First-principles data

formula  symmetry  case  observed  theory  volume per atom [Å³ per atom]
Sc₃Se₂S₂  C2/m, monoclinic  -  -  MACE-MPA-0 (machine-learned potential)  21.3
L12 Fe3Ga  Pm-3m  +1% biaxial strain in the (001) plane  unstrained Fe3Ga (Pm-3m): volume = 12.45 Å³/atom (diffraction)  vdW-DF2  13.1